{"compound": "Sr3FeO4F", "space_group": "I4/mcm, No. 140", "method": "PBE+U", "largest spin moment on one atom [μB]": 4.150}
{"compound": "Sr2Pd4As2SbP", "space_group": "P4mm, No. 99", "system": "(100) plane strained biaxially by +2.4%, remaining dimensions unchanged", "method": "PET-MAD-S 1.6 (machine-learned potential)", "energy relative to the unstrained cell [meV/atom]": 13.71, "mean in-plane stress, positive in tension [GPa]": 4.236}
{"compound": "WMo", "space_group": "Pmm2, No. 25", "system": "+2.4% [010] uniaxial strain", "method": "DFT-PBEsol", "volume [Å³/atom]": 15.7}
{"compound": "Sc2GeHfO7", "space_group": "Cm", "method": "MACE-MPA-0 (machine-learned potential)", "volume [Å³/atom]": 13.9}
{"compound": "Mg2ZnO3", "space_group": "Pmmm", "system": "at 1.5 GPa", "method": "rigid-ion Morse (force field)", "volume [Å³/atom]": 9.3}
{"compound": "SiSn", "space_group": "Cm, No. 8", "system": "-1% equibiaxial strain in (001)", "method": "PBE0", "theoretical smallest direct gap [eV]": 1.084}
{"compound": "BaAl2ZrO6", "space_group": "P21/m", "method": "DFT-PBEsol", "electron effective mass [m_e]": 0.66}
{"compound": "Ta3Nb3Sn2", "space_group": "Pmm2, No. 25", "system": "+2% [100] uniaxial strain", "method": "PET-OMat-S (machine-learned potential)", "volume [Å³/atom]": 19.0}
{"compound": "Mo2SSe2Te", "space_group": "P3m1, No. 156", "system": "P3m1 ordering, 23% unlike pairs", "method": "SCAN", "remark": "doubtful: it includes the strain energy of another functional's geometry", "energy relative to the P3m1 order with 31% unlike pairs [meV/atom]": -6.040}
{"compound": "Mg2SnSiO6", "space_group": "R3, No. 146", "method": "DFT-r2SCAN", "electron effective mass [m_e]": 0.40}
{"compound": "InAl2N2As", "space_group": "Imm2, No. 44", "method": "PET-OMAD-S (machine-learned potential)", "remark": "without LO-TO splitting", "highest zone-center phonon [cm-1]": 646}
{"compound": "Co3Ni3Cd2C2", "space_group": "Pmmm, No. 47", "method": "MACE-MPA-0 (machine-learned potential)", "bulk modulus [GPa]": 163}
{"compound": "CaF2-type cobalt disilicide", "system": "+1.6% equibiaxial strain in (001)", "method": "WC", "density of states within about 0.2 eV of the Fermi level [states/eV per atom]": 0.347, "mean Fermi velocity [10⁵ m/s]": 7.349}
{"compound": "AgCuCr2Se4", "space_group": "Cm, No. 8", "method": "MACE-MPA-0 (machine-learned potential)", "volume [Å³/atom]": 20.8}
{"compound": "Cs2Cu2Br3Cl3", "space_group": "Fmm2, No. 42", "method": "DFT-PBEsol", "density [g/cm³]": 4.458, "mean distance to the nearest neighbour [Å]": 2.526, "lattice constant a [Å]": 10.09, "lattice constant b [Å]": 10.62, "lattice constant c [Å]": 10.27, "mean distance from the Cu site to its first shell of neighbours [Å]": 2.277}
{"compound": "chalcopyrite copper gallium diselenide", "space_group": "I-42d, No. 122", "system": "(001) plane strained biaxially by +1.5%, remaining dimensions unchanged", "method": "DFT (LDA)", "energy relative to the unstrained cell [meV/atom]": 4.732, "mean in-plane stress, positive in tension [GPa]": 2.387}
{"compound": "CoPt4Pd3Si8", "space_group": "Pm, No. 6", "system": "+3.6% [100] uniaxial strain", "method": "DFT-r2SCAN", "lattice constant a [Å]": 5.719, "lattice constant b [Å]": 3.449, "lattice constant c [Å]": 11.92, "density [g/cm³]": 9.765, "mean distance to the nearest neighbour [Å]": 2.391, "shortest distance from Si to its first shell of neighbours [Å]": 2.303}
{"compound": "Ga3PAs2", "space_group": "P3m1, No. 156", "method": "GFN1-xTB (tight binding)", "shear modulus (Hill average) [GPa]": 29.66, "Young's modulus (Hill average) [GPa]": 76.44, "elastic constant C11 [GPa]": 105.3, "elastic constant C12 [GPa]": 43.57, "elastic constant C13 [GPa]": 34.79, "elastic constant C33 [GPa]": 106.4}
{"compound": "Ba2SbNbTe6", "space_group": "P-3m1, No. 164", "method": "PET-OMat-S (machine-learned potential)", "volume [Å³/atom]": 37.0}
{"compound": "CrB4 (chromium tetraboride)", "space_group": "Immm, No. 71", "system": "+2% equibiaxial strain in (010)", "method": "PET-OMAD-S (machine-learned potential)", "volume [Å³/atom]": 7.5, "experiment": "unstrained CrB4 (Immm): volume 7.45 Å³/atom (diffraction)"}
{"compound": "Al6ScInN8", "space_group": "R-3m, No. 166", "method": "DFT-PBE", "hole mass (harmonic mean over directions) [m_e]": 0.701}
{"compound": "CdSnO2", "space_group": "P21/m", "system": "at 4 GPa", "method": "DFT-r2SCAN", "volume [Å³/atom]": 16.2}
{"compound": "Ba2FeNbO6 (barium iron niobate)", "space_group": "P4/mmm, No. 123", "method": "DFT-PBE", "remark": "not the ground state; doubtful: it includes the strain energy of another functional's geometry", "formation energy [eV/atom]": -2.52}
{"compound": "Co3NiGeSi3", "space_group": "R3, No. 146", "system": "-2% equibiaxial strain in (0001)", "method": "GFN1-xTB (tight binding)", "energy relative to the unstrained cell [meV/atom]": 6.518, "mean in-plane stress, positive in tension [GPa]": -4.497}
{"compound": "AuNiPdSn", "space_group": "P3m1, No. 156", "method": "DFT-r2SCAN", "remark": "doubtful: the k-mesh, or the interpolation on it, may be too coarse", "density of states within about 0.2 eV of the Fermi level [states/eV per atom]": 0.454}
{"compound": "GeSi2O6", "space_group": "C222, No. 21", "system": "-2.25% [001] uniaxial strain", "method": "PET-OMAD-S (machine-learned potential)", "volume [Å³/atom]": 14.6}
{"compound": "ZrSSe", "space_group": "R3m", "method": "r²SCAN+D3(BJ)", "volume [Å³/atom]": 24.0}
{"compound": "InB2Sb3", "space_group": "Imm2, No. 44", "method": "DFT-PBE", "formation energy [eV/atom]": 0.38}
{"compound": "η-AuSn4", "space_group": "Ccce", "system": "-3.6% biaxial strain in the (100) plane", "method": "DFT-PBE", "volume [Å³/atom]": 25.4, "experiment": "unstrained AuSn4 (Aea2): volume 24.84 Å³/atom (diffraction)"}
{"compound": "AgBSi", "space_group": "P6_3/mmc, No. 194", "method": "BLYP", "remark": "doubtful: it relaxed to a cell whose proportions differ from the given one's by over 8%", "density of states within about 0.2 eV of the Fermi level [states/eV per atom]": 0.213}
{"compound": "Mg2SnPF3", "space_group": "P4/mmm, No. 123", "method": "SevenNet-l3i5 (machine-learned potential)", "volume [Å³/atom]": 17.9}
{"compound": "GaAl2Sb3", "space_group": "P3m1, No. 156", "system": "-2.4% [0001] uniaxial strain", "method": "DFT-PBE", "remark": "without LO-TO splitting", "highest zone-center phonon [cm-1]": 323}